Task: estimate the PBEsol result for TlNbOF4 (space group C2).
Answer: length of lattice vector a 12.07 Å, cell parameter along the b axis 3.975 Å and cell length c 7.770 Å

Task: estimate the PBEsol result for a titanium-for-lutetium substitution (Ti(Lu)) in tetragonal Lu2MnSe4 (space group I41/amd, no. 141) (sublattice concentration 1/8) (remark: doubtful).
Answer: length of lattice vector a 7.908 Å, cell length c 11.15 Å, ⟨d⟩ from the doped site to its 6 NNs 2.623 Å and volume change per atom -2.215 %

Q: What does r2SCAN give for a mercury-for-gallium substitution (Hg(Ga)) in orthorhombic Al3As3GaP (space group Pmm2, no. 25) (sublattice concentration 1/4)?
A: The length of lattice vector a is 4.004 Å, the cell parameter along the b axis is 7.973 Å, the cell length c is 5.639 Å, the ⟨d⟩ from the doped site to its 4 NNs is 2.574 Å and the volume change per atom is 1.247 %.

Task: estimate the r²SCAN+D3(BJ) result for an arsenic-for-selenium substitution (As(Se)) (next to 3 Ta) in monoclinic HfS2Se2Ta (space group Cm, no. 8) (sublattice concentration 1/12).
Answer: length of lattice vector a 13.59 Å, cell parameter along the b axis 3.550 Å, cell length c 12.32 Å, ⟨d⟩ from the doped site to its 3 NNs 2.557 Å and volume change per atom -0.311 %

Task: estimate the r2SCAN result for a tantalum-for-copper substitution (Ta(Cu)) in 3R-copper aluminum dioxide (Ta doping level: 6.25%).
Answer: length of lattice vector a 2.848 Å, cell length c 17.11 Å, ⟨d⟩ from the doped site to its 2 NNs 1.961 Å and volume change per atom 1.241 %

Task: estimate the rVV10 result for triclinic As2SSe2 (space group P-1, no. 2).
Answer: length of lattice vector a 3.526 Å, cell parameter along the b axis 8.759 Å and cell length c 9.438 Å

Task: estimate the HSE06 result for a potassium-for-calcium substitution (K(Ca)) in monoclinic Bi6Ca4O13 (space group Pm, no. 6) (sublattice concentration 1/8).
Answer: length of lattice vector a 7.227 Å, cell parameter along the b axis 17.76 Å, cell length c 5.980 Å, ⟨d⟩ from the doped site to its 7 NNs 2.710 Å and volume change per atom 1.884 %

Q: What does r2SCAN give for Cd substituting for Au (site 1 of 3) in Y4Au3Al (space group Pmm2) (1 in 12)?
A: The length of lattice vector a is 3.778 Å, the cell parameter along the b axis is 4.592 Å, the cell length c is 11.19 Å, the ⟨d⟩ from the doped site to its 9 NNs is 3.111 Å and the volume change per atom is 0.708 %.

Q: What does r2SCAN give for Au4Ag3Bi (space group Pmma)?
A: The length of lattice vector a is 9.532 Å, the cell parameter along the b axis is 6.263 Å and the cell length c is 5.084 Å.

Task: estimate the r2SCAN result for Zn substituting for Si in NiSi (space group Pmmn) (1 in 16) (remark: doubtful: the k-mesh, or the interpolation on it, may be too coarse).
Answer: length of lattice vector a 3.005 Å and cell parameter along the b axis 3.226 Å

Task: estimate the r2SCAN result for a lead-for-bismuth substitution (Pb(Bi)) in tetragonal BiCu2La5 (space group I4/mcm, no. 140) (sublattice concentration 1/4).
Answer: length of lattice vector a 8.404 Å, cell length c 13.58 Å, ⟨d⟩ from the doped site to its 10 NNs 3.484 Å and volume change per atom -0.087 %

Q: What does HSE06 give for monoclinic F11Hf2NaV (space group C2/m, no. 12)?
A: The length of lattice vector a is 9.178 Å, the cell parameter along the b axis is 6.795 Å and the cell length c is 7.775 Å.

Task: estimate the r2SCAN result for rhombohedral As3Cd4Na (space group R-3m, no. 166).
Answer: length of lattice vector a 4.475 Å and cell length c 33.99 Å
Experiment gives it a = 4.455, c = 33.681 Å (200 K, diffraction).

Task: estimate the r2SCAN result for a germanium-for-indium substitution (Ge(In)) in cubic AgCaInY (space group F-43m, no. 216) (sublattice concentration 1/8).
Answer: length of lattice vector a 7.414 Å, ⟨d⟩ from the doped site to its 8 NNs 3.109 Å and volume change per atom -1.288 %

Task: estimate the r2SCAN result for a bismuth-for-tellurium substitution (Bi(Te)) (next to 4 Hg) in orthorhombic CdHg4Se2Te3 (space group F222, no. 22) (sublattice concentration 1/9).
Answer: length of lattice vector a 6.411 Å, cell parameter along the b axis 6.391 Å, cell length c 32.39 Å, ⟨d⟩ from the doped site to its 4 NNs 2.820 Å and volume change per atom 0.487 %

Q: What does r2SCAN give for monoclinic CaO6Sr5 (space group C2/m, no. 12)?
A: The length of lattice vector a is 6.251 Å, the cell parameter along the b axis is 10.83 Å, the cell length c is 6.246 Å and the β (conventional cell) is 109.5 degrees.

Task: estimate the r2SCAN result for D022 vanadium trialuminide (space group I4/mmm, no. 139).
Answer: length of lattice vector a 3.744 Å and cell length c 8.241 Å
When it is measured, a = 3.777, c = 8.324 Å (powder X-ray diffraction).

Task: estimate the r²SCAN+D3(BJ) result for Nb2WMoSe8 (space group P-6m2).
Answer: length of lattice vector a 3.377 Å and cell length c 25.83 Å

Task: estimate the r2SCAN result for a titanium-for-yttrium substitution (Ti(Y)) in tetragonal BPd4Pt2Y2 (space group I4/mmm, no. 139) (Ti doping level: 12.5%).
Answer: length of lattice vector a 5.890 Å, cell length c 8.310 Å, ⟨d⟩ from the doped site to its 12 NNs 2.851 Å and volume change per atom -1.333 %

Q: What does r2SCAN give for a tellurium-for-bismuth substitution (Te(Bi)) (8-fold site) in monoclinic Bi2O6Ru (space group C2/m, no. 12) (sublattice concentration 1/8)?
A: The length of lattice vector a is 15.81 Å, the cell parameter along the b axis is 3.773 Å, the cell length c is 8.040 Å, the ⟨d⟩ from the doped site to its 8 NNs is 2.447 Å and the volume change per atom is -0.517 %.

Q: What does r2SCAN give for trigonal BFe6Ga2 (space group P31m, no. 157)?
A: The length of lattice vector a is 6.434 Å and the cell length c is 2.913 Å.

Task: estimate the r2SCAN result for tetragonal AgGa2In (space group P4/mmm, no. 123).
Answer: length of lattice vector a 3.077 Å and cell length c 8.277 Å

Task: estimate the r2SCAN result for Zn substituting for Ag in AgCu6 (space group R-3) (1 in 4).
Answer: length of lattice vector a 6.832 Å, cell length c 6.321 Å, ⟨d⟩ from the doped site to its 12 NNs 2.569 Å and volume change per atom -1.157 %

Task: estimate the r2SCAN result for AlSb (space group P42/mnm).
Answer: length of lattice vector a 7.520 Å and cell length c 4.382 Å

Q: What does r²SCAN+rVV10 give for a molybdenum-for-titanium substitution (Mo(Ti)) in trigonal Te6Ti2Zr (space group P-31m, no. 162) (sublattice concentration 1/6)?
A: The length of lattice vector a is 6.622 Å, the cell length c is 6.699 Å, the ⟨d⟩ from the doped site to its 6 NNs is 2.786 Å and the volume change per atom is -1.400 %.

Q: What does r2SCAN give for cubic AuCuSn (space group F-43m, no. 216)?
A: The length of lattice vector a is 6.103 Å, the ρ is 11.08 g cm⁻³, the mean nearest-neighbour (NN) spacing is 2.643 Å and the shortest interatomic distance d_min is 2.643 Å.

Task: estimate the r2SCAN result for a hafnium-for-niobium substitution (Hf(Nb)) in trigonal Al2C2NbTi3 (space group P3m1, no. 156) (sublattice concentration 1/4).
Answer: length of lattice vector a 3.075 Å, cell length c 13.82 Å, ⟨d⟩ from the doped site to its 3 NNs 2.243 Å and volume change per atom 0.930 %

Task: estimate the r2SCAN result for tetragonal Co5Sb5V4 (space group I-4, no. 82).
Answer: length of lattice vector a 9.026 Å and cell length c 5.747 Å

Q: What does PBEsol give for an antimony-for-molybdenum substitution (Sb(Mo)) in tetragonal VMoO5 (vanadyl molybdate) (space group P4/n, no. 85) (sublattice concentration 1/4)?
A: The length of lattice vector a is 6.496 Å, the cell length c is 4.387 Å, the ⟨d⟩ from the doped site to its 4 NNs is 1.893 Å and the volume change per atom is -3.573 %.

Q: What does PBEsol give for In substituting for Zn (site 1 of 2) in ZnTe (space group Pmmn) (1 in 12)?
A: The length of lattice vector a is 4.305 Å, the cell parameter along the b axis is 13.47 Å, the cell length c is 6.438 Å, the ⟨d⟩ from the doped site to its 4 NNs is 2.880 Å and the volume change per atom is 2.073 %.

Q: What does r2SCAN give for a palladium-for-antimony substitution (Pd(Sb)) (6-fold site) in rhombohedral Sb4Te3 (space group R-3m, no. 166) (sublattice concentration 1/16)?
A: The length of lattice vector a is 4.275 Å, the cell length c is 41.98 Å, the ⟨d⟩ from the doped site to its 6 NNs is 2.875 Å and the volume change per atom is -5.138 %.

Task: estimate the r2SCAN result for tetragonal GeLa4Mg3 (space group P4/mmm, no. 123).
Answer: length of lattice vector a 3.996 Å and cell length c 15.12 Å